{"compound": "fcc silver", "method": "DFT-LDA", "cell volume per atom [Å^3/atom]": 16.0, "experiment": "volume = 16.87 Å³/atom (diffraction)"}
{"compound": "wurtzite cadmium sulfide", "method": "r2SCAN meta-GGA", "cell volume per atom [Å^3/atom]": 25.5, "experiment": "volume = 25.12 Å³/atom (diffraction)"}